DFT results

KAuO2 in Cmcm, #63 by r2SCAN0 => computed minimum direct band gap 4.720 eV
CdI2-type HfSe2 by PBE => computed minimum direct band gap 1.372 eV; vs lab value: smallest direct gap 2.02 eV (1T, reflectivity)
BaSrHf2O6 in Amm2, +2% biaxial strain in the (001) plane by HSE06@PBE => computed minimum direct band gap 5.457 eV
Li4AsH in I41/a, #88 by PBEsol => computed minimum direct band gap 1.364 eV
Sc2GaAlO6 in P-6m2, #187, +0.8% [0001] uniaxial strain by HSE06 => computed minimum direct band gap 5.094 eV
BaSrZr2O6 in Amm2, #38, +1% [001] uniaxial strain by r2SCAN => computed minimum direct band gap 4.133 eV
GeP, sheet by PBE0@PBE => computed minimum direct band gap 3.222 eV
β-GaS in P63/mmc, #194 by r2SCAN+rVV10 => computed minimum direct band gap 2.037 eV; vs lab value: smallest direct gap 3.05 eV
alpha-quartz SiO2 in P3221, -1% biaxial strain in the (0001) plane by HSE06 => computed minimum direct band gap 8.036 eV; vs lab value: unstrained SiO2 (P42/mnm): optical gap 8.75 eV (single crystal, 290 K, optical absorption threshold)
YScAlN3 in Imm2, #44 by PBE => computed minimum direct band gap 1.129 eV
ScAlN2 in P-6m2, #187 by SCAN => computed minimum direct band gap 2.313 eV
Ge4SSe3 in Pm, -0.5% uniaxial strain along [001] by LDA => computed minimum direct band gap 0.947 eV